First-principles data

DFT-PBE predicts that TiMoSi4 [Amm2] (+1% biaxial strain in the (001) plane) has a cell volume per atom of 14.4 Å³ per atom.

DFT (r2SCAN) gives Mg3ZnO4 [Pm-3m] (at 15 GPa) a cell volume per atom of 8.7 Å³ per atom.

SCAN predicts that Cs2AgBiBr6 [Fm-3m] has a cell volume per atom of 36.1 Å³ per atom.

PET-OMAD-S (machine-learned potential) predicts that Ag5PdSn2 [Pmm2] has a cell volume per atom of 17.6 Å³ per atom.

DFT-PBEsol gives HfZrO4 [P-4m2] (biaxial ε_∥ = +1.5%, (001) plane) a cell volume per atom of 11.3 Å³ per atom.

DFT-PBEsol gives Mn [Fm-3m] (initial structure: fcc) a cell volume per atom of 10.4 Å³ per atom. Experiment gives Mn (I-43m) a volume of 12.20 Å³/atom (diffraction).

PET-OMat-S (machine-learned potential) gives Ta2VO6 [P-42_1m] a cell volume per atom of 12.1 Å³ per atom. In experiments on Ta2VO6 (P42/mnm), the volume is 11.05 Å³/atom (diffraction).

MACE-MPA-0 (machine-learned potential) predicts that SrCdSnH2 [P3m1] has a cell volume per atom of 19.1 Å³ per atom.

PET-OMat-S (machine-learned potential) predicts that MnFePt6 [P4/mmm] has a cell volume per atom of 15.0 Å³ per atom.

DFT-PBEsol predicts that LaLuO3 [P3m1] ([0001] axis strained uniaxially by +1%) has a cell volume per atom of 14.4 Å³ per atom.

RPBE gives MgGeN2 [P2_1/c] (biaxial ε_∥ = +2%, (010) plane) a cell volume per atom of 13.5 Å³ per atom.

MACE-MPA-0 (machine-learned potential) predicts that α-cristobalite GeO2 [P4_12_12] (biaxial ε_∥ = +1.6%, (110) plane) has a cell volume per atom of 16.5 Å³ per atom. Experimentally, unstrained GeO2 (P42/mnm) has a volume of 9.20 Å³/atom (diffraction).

PBE+D3(BJ) predicts that GeSiC2 [P-6m2] (biaxial ε_∥ = -0.75%, (0001) plane) has a cell volume per atom of 14.3 Å³ per atom.

PET-OMAD-S (machine-learned potential) predicts that AuPO2 [R-3m] has a cell volume per atom of 12.8 Å³ per atom.

DFT-PBEsol gives Pb3SnTi2O9 [Cmmm] a cell volume per atom of 12.6 Å³ per atom.

DFT-PBEsol predicts that Al3Ni2 [R-3m] has a cell volume per atom of 13.3 Å³ per atom.

DFT (r2SCAN) gives HfGeSi2O8 [C222] a cell volume per atom of 10.3 Å³ per atom.

PET-MAD-S 1.6 (machine-learned potential) gives Hg5STe4 [R3m] a cell volume per atom of 33.6 Å³ per atom.

DFT (LDA) predicts that epsilon-InSe (biaxial ε_∥ = -0.8%, (0001) plane) has a cell volume per atom of 28.0 Å³ per atom.

PET-OMat-S (machine-learned potential) predicts that L12 HfRh3 (at 5 gigapascals) has a cell volume per atom of 14.9 Å³ per atom. In experiments on HfRh3 (Pm-3m) at ambient pressure, the volume is 14.96 Å³/atom (diffraction).

DFT-PBE gives HfTiN [Cmmm] (biaxial ε_∥ = -3%, (010) plane) a cell volume per atom of 13.4 Å³ per atom.

DFT-PBEsol predicts that cubic perovskite BaZrO3 has a cell volume per atom of 14.6 Å³ per atom. In the lab, it shows a volume of 14.73 Å³/atom (diffraction).

DFT-PBEsol predicts that wurtzite AlSb [P63mc] has a cell volume per atom of 29.3 Å³ per atom. Measurements on AlSb (F-43m) find a volume of 28.86 Å³/atom (diffraction).

DFT (r2SCAN) gives ZnB4Ge [Pmmm] a cell volume per atom of 9.7 Å³ per atom.

PET-OMat-S (machine-learned potential) predicts that Ti2ReRu [Fm-3m] has a cell volume per atom of 14.9 Å³ per atom.

PW91 predicts that NbC [P6_3/mmc] has a cell volume per atom of 13.1 Å³ per atom. In the lab, NbC (Fm-3m) shows a volume of 11.16 Å³/atom (diffraction).

DFT-PBE predicts that Ca2InTaO6 [P4/mmm] has a cell volume per atom of 13.6 Å³ per atom.

MACE-MPA-0+D3(BJ) (machine-learned potential) gives HfZrTi2Se8 [Pmm2] a cell volume per atom of 23.9 Å³ per atom.

DFT-PBE predicts that NiAl [R-3m] has a cell volume per atom of 12.6 Å³ per atom. In the lab, NiAl (Pm-3m) shows a volume of 11.96 Å³/atom (diffraction).

WC predicts that Ba2ZrSnO6 [Fm-3m] has a cell volume per atom of 14.5 Å³ per atom.

GFN1-xTB (tight binding) predicts that GeSi2N4 [Imma] (biaxial ε_∥ = -2.4%, (001) plane) has a cell volume per atom of 9.1 Å³ per atom.

PET-OMAD-S+D3(BJ) (machine-learned potential) predicts that wurtzite MgTe [P63mc] has a cell volume per atom of 32.0 Å³ per atom. When it is measured, the volume is 32.42 Å³/atom (diffraction).